Calculated properties

When MoAs2 (space group C2/m) (+2.25% shear strain between [001] and [010]) is calculated with HISS, the theoretical bandgap energy is 0.0 eV. Experiment gives unstrained MoAs2 (C2/m) a band gap of 0 eV (a metal, no gap). We ran DFT-PBEsol on In2Ga3Sb2As3 (space group Imm2) and found that its theoretical bandgap energy is 0.0 eV. We ran hybrid DFT (HSE06) on β-BeO and found that its theoretical bandgap energy is 9.1 eV. When BeO (P63mc) is measured, the band gap is 10.5 eV (300 K, average over anisotropy). We ran DFT-PBEsol on Al2AsSb (space group P-4m2) (+2.4% equibiaxial strain in (001)) and found that its theoretical bandgap energy is 0.5 eV. We ran hybrid DFT (HSE06) on RhPt2Ge2 (space group P-3m1) and found that its theoretical bandgap energy is 0.0 eV. When Ca2CdAl7 (space group P4mm) is calculated with hybrid DFT (HSE06), the theoretical bandgap energy is 0.0 eV. We ran WC on Sn2GeSiO8 (space group Cmm2) and found that its theoretical bandgap energy is 1.4 eV. When Sr3Al2S6 (space group I4/mmm) is calculated with GW (G₀W₀@r2SCAN), the theoretical bandgap energy is 1.2 eV. We ran DD-r2SCANH on CdAs2 (space group I4122) and found that its theoretical bandgap energy is 1.0 eV. Experiment gives CdAs2 (I4122) a band gap of 0.99 eV (300 K, optical absorption). When TlPF6 (space group R-3m) is calculated with hybrid DFT (HSE06), the theoretical bandgap energy is 7.3 eV. When wurtzite ZnSe (space group P63mc) is calculated with hybrid DFT (HSE06), the theoretical bandgap energy is 2.5 eV. As measured, it has a band gap of 2.8 eV (wurtzite, 0 K, direct). When CaClI (space group C2/m) is calculated with HSE06+D3, the theoretical bandgap energy is 5.4 eV. We ran AM05 on CaAs2 (space group P21/m) and found that its theoretical bandgap energy is 0.0 eV. When Ba2SrAg (space group P4mm) (using the Ba2SrZn cell parameters) is calculated with HSEsol+SOC, the theoretical bandgap energy is 0.0 eV. We ran PBEsol+DMFT on NaPdO6Br (space group P312) and found that its theoretical bandgap energy is 2.6 eV. When chalcopyrite BeSiN2 (+0.75% equibiaxial strain in (100)) is calculated with hybrid DFT (HSE06), the theoretical bandgap energy is 4.9 eV. When LuAlCO (space group R-3m) (on the lattice of ScAlCO) is calculated with hybrid DFT (HSE06), the theoretical bandgap energy is 1.1 eV. We ran DFT-PBEsol on CdSnZn2Te4 (space group I-4) and found that its theoretical bandgap energy is 0.3 eV. We ran HSEsol on MnCo2Sn3 (space group Cmmm) (remark: doubtful: it relaxed to a cell whose proportions differ from the given one's by over 8%) and found that its theoretical bandgap energy is 0.0 eV. When MgSe (space group R3m) is calculated with revTPSS, the theoretical bandgap energy is 2.9 eV. In the lab, MgSe (zincblende, F-43m) shows a band gap of 4.0 eV. We ran SCAN+rVV10 on Bi3S3Se2 (space group I4/mmm) and found that its theoretical bandgap energy is 0.0 eV. When Mg5ZnO6 (space group P-6m2) (+2% equibiaxial strain in (11-20)) is calculated with DFT-PBEsol, the theoretical bandgap energy is 2.5 eV. When Zr2VC2N (space group I4/mmm) is calculated with DFT (r2SCAN), the theoretical bandgap energy is 0.0 eV. We ran hybrid DFT (HSE06) on Sn3GeO8 (space group P-4m2) (at 2.5 GPa) and found that its theoretical bandgap energy is 3.0 eV.